Computed values

We ran modified Tersoff (force field) on Si (Ia-3) (-1.5% uniaxial strain along [001]) (remark: without LO-TO splitting) and found that its top optical phonon is 520 cm-1. Experimentally, unstrained Si (diamond, Fd-3m) has a highest zone-centre phonon of 519.5 cm⁻¹ (Raman).

When Ag$_2$S$_3$SnTeZn (Cm) is calculated with DFT (PBEsol) (remark: without LO-TO splitting), the top optical phonon is 320 cm-1.

We ran DFT (PBEsol) on RbLi2F3 (Immm) (remark: without LO-TO splitting) and found that its top optical phonon is 461 cm-1.

When zinc-blende AlSb is calculated with PET-MAD-S 1.6 (machine-learned potential) (remark: without LO-TO splitting), the top optical phonon is 306 cm-1. As measured, it has a highest zone-centre phonon of 319 cm⁻¹ (infrared reststrahlen reflectivity).

We ran SevenNet-0 (machine-learned potential) on In4NPAs2 (P3m1) (-1.5% biaxial strain in the (10-10) plane) (remark: without LO-TO splitting) and found that its top optical phonon is 471 cm-1.

When CN$_3$Nb$_2$V$_2$ (Pmm2) is calculated with DFT (PBEsol) (remark: without LO-TO splitting), the top optical phonon is 634 cm-1.

We ran DFT (PBEsol) on C$_2$F$_2$NaO$_6$Rb$_5$ (Pm) (remark: without LO-TO splitting) and found that its top optical phonon is 1418 cm-1.

We ran DFT (PBEsol) on AuNiSn (I4/mmm) (-0.75% axial strain in the [100] direction) (remark: without LO-TO splitting) and found that its top optical phonon is 205 cm-1.

When Ca2In2Se5 (P-3m1) is calculated with rev-vdW-DF2 (remark: without LO-TO splitting), the top optical phonon is 270 cm-1.

When CuMoZn$_2$ (P4/mmm) is calculated with HISS (remark: without LO-TO splitting), the top optical phonon is 238 cm-1.

We ran PET-OMat-S (machine-learned potential) on CCrFe$_2$Sn (P4/mmm) (remark: without LO-TO splitting) and found that its top optical phonon is 620 cm-1.

We ran DFT (PBEsol) on Al$_5$Ge (Cmmm) (remark: without LO-TO splitting) and found that its top optical phonon is 306 cm-1.

We ran PET-MAD-S 1.6 (machine-learned potential) on LiAlS2 (R-3m) (remark: without LO-TO splitting) and found that its top optical phonon is 593 cm-1.

When CaS$_3$ (Aea2) is calculated with hybrid DFT (HSE06) (remark: without LO-TO splitting), the top optical phonon is 524 cm-1.

We ran DFT (r2SCAN) on BaCuSn$_2$ (R-3m) (remark: without LO-TO splitting) and found that its top optical phonon is 163 cm-1.

When GaHgSSe (R3m) is calculated with rVV10 (remark: without LO-TO splitting), the top optical phonon is 277 cm-1.